First-principles data

When CdAl$_2$SnAs$_4$ (space group I$\bar{4}$) is calculated with DFT-HSE06, the calculated band gap is 1.21 eV. We ran DFT-r2SCAN on a (310)-oriented BaAuSb surface (space group F$\bar{4}$3m) (remark: perhaps lowered by a distortion) and found that its surface energy is 0.25 J/m2. When a (011)-oriented Cs$_4$KVWO$_4$F$_8$ surface (space group Pmm2) is calculated with DFT-r2SCAN, the surface energy is 0.22 J/m2. When a neutral Sc monovacancy (V$_{\mathrm{Sc}}$) in Sc$_9$Co$_4$Ga$_2$Si (space group P4/mmm) is calculated with DFT-r2SCAN, the change of the net moment by a vacancy is 2.56 μB. When LiHg$_2$GaS$_4$ (space group Pmn2$_1$) is calculated with DFT-r2SCAN, the binding energy of a hydrogen-like donor is 17.7 meV, the orbital radius of a hydrogen-like donor is 31.5 Å and the static permittivity that screens a point charge is 13.0. We ran DFT-r2SCAN on L12 Pd3Au (space group Pm-3m) and found that its bulk modulus is 174 GPa. When the (010) surface of LiCu3BeSi2SeS6 (space group Cc) (slab: large) is calculated with the study of adsorption in HSE06 (starting from r2SCAN's structures) (remark: at this coverage), the adsorption energy of H by HSE06 is -0.07 eV. We ran DFT-r2SCAN on calcium-ferrite-type CaGa$_2$O$_4$ and found that its density is 5.63 g/cm³, its energy above competing phases is 8 meV/atom and its cohesive energy is 5.18 eV/atom. We ran DFT-r2SCAN on PbAsO2Cl (space group P212121) and found that its net moment is 0.00 μB/atom. We ran r2SCAN+rVV10 on the (001) surface of NaLiSn2N2 (space group Pmn21) (remark: may be polar) and found that its surface energy is 0.70 J/m2. When tetragonal YOF is calculated with G0W0 with spin-orbit coupling, the calculated band gap is 7.35 eV. When YOF (R-3m) is measured, the band gap is 7.2 eV (powder). We ran HSE06 with spin-orbit coupling on Ru2TiSi (space group Fm-3m) and found that its linear coefficient of the conduction edge's spin splitting in HSE06 is 0.00 eV Å, its share of Rashba's pattern in the conduction edge's spins in HSE06 is 0.00 %, its valley splitting of the valence edge in HSE06 is 0.000 meV and its excess of the least direct gap over the band gap with spin-orbit coupling in HSE06 is 0.54 eV. When Al$_3$RuO$_6$ (space group R32) is calculated with DFT-r2SCAN, the shear modulus is 147 GPa and the Young's modulus is 371 GPa. We ran DFT-r2SCAN on ordered Hf$_{0.75}$Zr$_{0.25}$O$_2$ (space group P1) and found that its bulk modulus is 202 GPa. We ran DFT-PBEsol on CsTi$_4$Ta$_6$In$_4$ (space group P4/mmm) and found that its bulk modulus is 51 GPa. We ran DFT-r2SCAN on a (0001)-oriented HfTiC surface (space group P6$_3$/mmc) (slab: large) and found that its adsorption energy of Cl by r2SCAN is -3.40 eV, its adsorption energy of OH by r2SCAN is -3.23 eV and its adsorption energy of Cl less that of OH by r2SCAN is -0.17 eV. When Cu11As (space group P-3m1) is calculated with DFT-r2SCAN, the calculated band gap is 0.00 eV. We ran DFT-r2SCAN on the (001) surface of Nb2VO3 (space group P4/mmm) and found that its surface energy is 1.84 J/m2. We ran PBE0 on MgHfO$_3$ (space group R3c) and found that its energy of formation is -3.29 eV/atom. We ran DFT-HSE06 on Sr5CaIr4O18 (space group Pc) and found that its calculated band gap is 2.21 eV. We ran DFT-r2SCAN on SrIr$_2$Si$_2$ (space group I4/mmm) and found that its bulk modulus is 115 GPa. When Mo2N (space group P4/nmm) is calculated with revTPSS, the density is 9.64 g/cm³ and the states at Fermi level is 0.45 per eV per atom. Measurements on Mo2N (cubic, Fm-3m) find a density of 9.46 g/cm³ (298 K). When chalcopyrite CdSnAs$_2$ is calculated with r2SCAN+rVV10, the density is 5.65 g/cm³, the energy above competing phases is -52 meV/atom and the cohesive energy is 2.91 eV/atom. When CdSnAs2 (I-42d) is measured, the density is 5.72 g/cm³ (chalcopyrite). We ran DFT (LDA) on Ta7Si5As6S (space group P-4m2) and found that its density is 10.56 g/cm³, its energy above competing phases is 36 meV/atom and its states at Fermi level is 0.24 per eV per atom. We ran r2SCAN+U on ordered MgHf$_{0.5}$Ti$_{0.5}$O$_3$ (space group R3) and found that its shear modulus is 87 GPa and its Young's modulus is 222 GPa. We ran r2SCAN+rVV10 on K$_2$Y$_3$Cu$_4$Sn$_4$ (space group R$\bar{3}$m) and found that its net moment is 0.00 μB/atom. We ran HSE06 (on a learned potential's structures, which DFT didn't relax again where its forces were small, with any size correction from that potential's own relaxations, and in HSE06's lattice) on Ba$_3$In$_2$O$_6$ (space group R$\bar{3}$c) (ion: H, by: interstitial, directions: 3) and found that its migration barrier for interstitial H in all three directions, by HSE06 is 0.48 eV. We ran the study of doping limits (r2SCAN+rVV10, against HSE06's band edges) on ordered Mg$_{0.25}$Cd$_{0.75}$S (space group Pmn2$_1$) and found that its p-type doping limit above the valence-band top is 0.13 eV and its n-type doping limit below the conduction-band bottom is -0.51 eV. When NaAg$_2$Al$_3$F$_{12}$ (space group Cmcm) is calculated with DFT-HSE06, the calculated band gap with spin-orbit coupling is 4.73 eV, the density is 3.99 g/cm³ and the energy above competing phases is 7 meV/atom. When Li$_{10}$PbHg$_5$Sn$_4$Te$_{20}$ (space group I$\bar{4}$) is calculated with r2SCAN+rVV10, the volume is 32.4 Å³/atom. When Ru$_2$Ga$_2$Ge (space group I4mm) is calculated with DFT-r2SCAN, the net moment is 0.00 μB/atom. When HfMoO$_4$ (space group I4$_1$md) is calculated with DFT-r2SCAN, the energy of formation is -2.87 eV/atom.